Simulation summary

According to DFT-LDA, TiAlO3 (No. 161) has a density of states within about 0.2 eV of the Fermi level of 0.591 states/eV per atom, a spin polarisation near the Fermi level of 78.45 % and a largest spin moment on one atom of 0.883 μB.
At the EAM (force field) level, Fe2Pt3Ni3 (No. 99) shows a volume of 12 Å³/atom.
At the DFT (PBE) level, a 2D slab of Nb2Se3S (ε_biax = +1.5% in plane) (remark: doubtful) shows a work function of 5.7 eV.
At the DFT (PBE) level, rocksalt thallium monochloride (remark: without LO-TO splitting) shows a highest zone-center phonon frequency of 66 cm-1. As measured, TlCl (CsCl type, Pm-3m) has a zone-centre TO phonon of 63.7 cm⁻¹.
According to Tersoff (force field), Ge4Si3 (No. 160) has a volume of 21 Å³/atom.
According to DFT (PBE), Ni4GeSi3 (Pm) (at 4 GPa) has a longest distance from Si to its first shell of neighbours of 2.714 Å and a change in volume of -2.392 %.
According to DFT (PBEsol), In4SbAs3 (P-43m) has a bulk modulus of 52 GPa.
At the r2SCAN+rVV10 level, Cu4Ag2GaSn (No. 38) (-1% (010) biaxial strain) shows a density of states within about 0.2 eV of the Fermi level of 0.254 states/eV per atom.
At the HSE06 hybrid DFT level, CrPtS4 (No. 10) (+3% (100) biaxial strain) shows a net magnetic moment of 0.5 μB/atom.
According to AM05, Nb2TiVSe8 (No. 12) (+1.5% (001) biaxial strain) has a density of states within about 0.4 eV of the Fermi level of 0.616 states/eV per atom, a spin polarisation near the Fermi level of 26.61 % and a largest spin moment on one atom of 1.278 μB.
At the r2SCAN meta-GGA level, GaAlInP3 (P3m1) (P3m1 order with 50% unlike pairs) shows a formation energy of -0.5 eV/atom.
According to PBE+D3, RbCaInP2 (No. 115) has a volume of 34 Å³/atom.
At the MACE-MPA-0 (machine-learned potential) level, Ba2MnVO6 (No. 123) shows a lowest optical phonon at the zone centre (negative if imaginary) of -362.4 cm⁻¹.
According to r2SCAN meta-GGA, KLaRu2O6 (No. 123) has a net magnetic moment of 0.4 μB/atom.
According to DFT (PBE), rocksalt zirconium(III) nitride (No. 225) has a density of states within about 0.2 eV of the Fermi level of 0.334 states/eV per atom, a mean Fermi velocity of 10.16 10⁵ m/s, a shear modulus (Hill average) of 150.9 GPa, a Young's modulus (Hill average) of 377.5 GPa, an elastic constant C11 of 539.2 GPa and an elastic constant C12 of 109.7 GPa. Measurements on it find a shear modulus of 153 GPa (rock salt, average shear modulus), a Young's modulus of 340 GPa (sound velocity), a C11 of 471 GPa (rock salt) and a C12 of 88 GPa (295 K, neutron scattering).
At the PW91 level, VNbCN (No. 156) shows a density of states within about 0.2 eV of the Fermi level of 0.528 states/eV per atom and a mean Fermi velocity of 3.437 10⁵ m/s.
According to PET-OMat-S+D3(BJ) (machine-learned potential), cesium hexafluorotitanate(IV) (No. 164) (-1.2% [1-100] uniaxial strain) has an energy relative to the unstrained cell of 0.320 meV/atom and a uniaxial stress, positive in tension of -0.447 GPa.
According to GW (G0W0 from PBE), Ga3PAs2 (No. 44) has a calculated smallest direct gap of 1.786 eV.
According to DFT (PBE), InGaP2 (No. 115) (at the lattice parameters of InGaAs2) has an elastic constant C44 of 37.85 GPa, a Poisson's ratio (Hill average) of 0.115, a longitudinal speed of sound in a polycrystal of 4.391 km/s, a transverse speed of sound in a polycrystal of 2.896 km/s and an elastic Debye temperature of 316.1 K.
At the PET-MAD-S 1.6 (machine-learned potential) level, In5BN6 (No. 156) shows a lowest optical phonon at the zone centre (negative if imaginary) of -313.0 cm⁻¹.
At the r2SCAN+D3(BJ) level, Sb2S3 (C2/m) (+3% biaxial strain in the (001) plane) shows a lowest optical phonon at the zone centre (negative if imaginary) of 24.70 cm⁻¹.
According to HSE06 hybrid DFT, hexagonal FeSe (P63/mmc) has a net magnetic moment of 0.0 μB/atom.
At the DFT-LDA level, a 2D slab of BiSbSe2Te shows an electron affinity of 4.9 eV.
At the DFT (PBE) level, MnNiF4 (No. 65) shows a net magnetic moment of 0.5 μB/atom.